Simulation summary

In the lab, AsS (C2/c) shows a volume of 25.21 Å³/atom (diffraction). Calculations on AsS in C2/c, No. 15 with CHGNet 0.3.0+D3(BJ) (machine-learned potential) (remark: doubtful: it relaxed to a cell whose proportions differ from the given one's by over 8%) yield a volume per atom of 21.5 A^3/atom.
With DFT (LDA), we obtain for TiTaFeCo in F-43m (-3% biaxial strain in the (001) plane) a volume per atom of 12.7 A^3/atom.